Simulation summary

| Compound | Symmetry | System | Method | Volume [Å³ per atom] | measured |
|---|---|---|---|---|---|
| Al₅Ga₂P₇ | R3m, No. 160 | - | PBEsol | 20.4 | - |
| VTi₂Si₂ | P4/mbm, No. 127 | -1% strain applied along the [110] axis | PBEsol | 14.1 | - |
| ZrV2N3 | P4/nmm | - | mBEEF | 10.0 | - |
| NaO | P42/mnm | - | BLYP | 16.3 | NaO (P-62m): volume 12.40 Å³/atom (diffraction) |
| RuLiF₆ | R3̄, No. 148 | - | SevenNet-l3i5 (machine-learned potential) | 14.8 | - |
| Al₃AgY₄ | I4/mmm, No. 139 | - | PBEsol | 23.0 | - |
| HP-Bi2O3 | P31c | +0.8% biaxial strain in the (10-10) plane | LDA | 15.4 | unstrained Bi2O3 (P-421c): volume 16.91 Å³/atom (diffraction) |
| Ag₂PtPd | F222, No. 22 | - | vdW-DF3-opt1 | 15.9 | - |
| SnAuPd₄ | C2/m, No. 12 | -1.5% strain applied along the [001] axis | r²SCAN+SOC | 16.0 | - |
| CrW₂S₄Se₂ | P3m1, No. 156 | - | r²SCAN+rVV10 | 18.9 | - |
| barium orthogermanate (Ba₂GeO₄) | I4/mmm, No. 139 | - | rigid-ion Morse (force field) | 14.6 | - |
| Ga₃RuCaLi | R3m, No. 160 | under biaxial strain of +1.5% in the (0001) plane | HSE06 | 18.0 | - |
| indium oxide (In₂O₃) | P4̄2₁c, No. 114 | - | r2SCAN | 15.3 | In2O3 (R-3c): volume 12.61 Å³/atom (diffraction) |
| InSc₄YN₆ | P3m1, No. 156 | - | PBEsol | 11.9 | - |
| NbTa₂N₃ | P6̄2c, No. 190 | - | HSE03+SOC | 11.3 | - |
| Zn₅CdS₆ | R3m, No. 160 | - | r2SCAN | 20.5 | - |